DFT results

GGA-PBEsol run on tetragonal HfZrC2 (P4/mmm, tetragonal), (110) facet, 9.3 Å thick finished: density of states within about 0.2 eV of the Fermi level = 0.184 states/eV per atom
vdW-DF-C09 run on Ti2Cu (I4/mmm) finished: density of states within about 0.2 eV of the Fermi level = 0.589 states/eV per atom, mean Fermi velocity = 3.250 10⁵ m/s
GGA-PBE run on MnCoPtNi (Pmm2) finished: density of states within about 0.2 eV of the Fermi level = 0.917 states/eV per atom, mean Fermi velocity = 2.690 10⁵ m/s, spin polarisation near the Fermi level = -27.19 %, largest spin moment on one atom = 3.261 μB
vdW-DF-cx run on tetragonal Hf5CN4 (I4/m, tetragonal), (110) facet, 5.1 Å thick finished: density of states within about 0.2 eV of the Fermi level = 0.235 states/eV per atom
r²SCAN+D3(BJ) run on CuSnO2 (P4mm), sheet, 2 layers finished: density of states within about 0.2 eV of the Fermi level = 0.227 states/eV per atom
PBE+D3(BJ) run on monoclinic MoReS2Se2 (Cm, monoclinic), free-standing 2D crystal, 1L finished: density of states within about 0.2 eV of the Fermi level = 0.475 states/eV per atom
r2SCAN meta-GGA run on rock salt NbC (Fm-3m, cubic), (110) facet, 9.4 Å thick finished: density of states within about 0.2 eV of the Fermi level = 0.375 states/eV per atom
GGA-PBE run on fcc Ag, (111) facet, 21.5 Å thick (remark: doubtful: the differences between the cells may be largely numerical noise or rounding) finished: density of states within about 0.2 eV of the Fermi level = 0.292 states/eV per atom
WC run on CoAl, (100) film, about 8 Å thick (on the ordered crystal's own axes), with Ga for the outermost Al finished: density of states within about 0.2 eV of the Fermi level = 1.058 states/eV per atom, spin polarisation near the Fermi level = -49.94 %, largest spin moment on one atom = 1.265 μB
DFT-LDA run on IrNiSi2 (Pmn21), (100) surface, 7.0 Å film finished: density of states within about 0.2 eV of the Fermi level = 0.509 states/eV per atom
r²SCAN+rVV10 run on monoclinic HfTiSe2Te2 (Pm, monoclinic), free-standing 2D crystal, 1L finished: density of states within about 0.2 eV of the Fermi level = 0.304 states/eV per atom
GGA-PBEsol run on NiAs-type IrSn, (10-10) facet, 6.9 Å thick finished: density of states within about 0.2 eV of the Fermi level = 0.482 states/eV per atom
GGA-PBEsol run on trigonal PtSeTe (P3m1, trigonal), (11-20) facet, 7.8 Å thick finished: density of states within about 0.2 eV of the Fermi level = 0.667 states/eV per atom
DFT-LDA run on trigonal Ti3CN2 (P-3m1, trigonal), (10-10) facet, 7.9 Å thick finished: density of states within about 0.2 eV of the Fermi level = 0.413 states/eV per atom
r²SCAN+rVV10 run on L12 Fe3Ga finished: density of states within about 0.2 eV of the Fermi level = 0.348 states/eV per atom, mean Fermi velocity = 3.681 10⁵ m/s, spin polarisation near the Fermi level = -50.61 %, largest spin moment on one atom = 2.560 μB [experiment: Fe3Ga (Fm-3m): ordered moment = 2.5 μB (for Fe)]
GGA-PBEsol run on HfNi3 (P63/mmc), (0001) surface, 10.7 Å film (remark: doubtful) finished: density of states within about 0.2 eV of the Fermi level = 0.481 states/eV per atom